First-principles data

crystal & symmetry & method & volume per atom [Å³/atom] & experiment \\
\hline
rhombohedral Cu$_3$S$_8$ & R-3, No. 148 & r²SCAN & 17.4 & - \\
TaIrGe & F-43m & r²SCAN & 17.9 & - \\
triclinic RbAsSe$_2$ & P-1, No. 2 & r²SCAN+rVV10 & 32.6 & RbAsSe2 (C2/c): volume 32.94 Å³/atom (diffraction) \\
BePH & P4/nmm & r²SCAN & 13.4 & - \\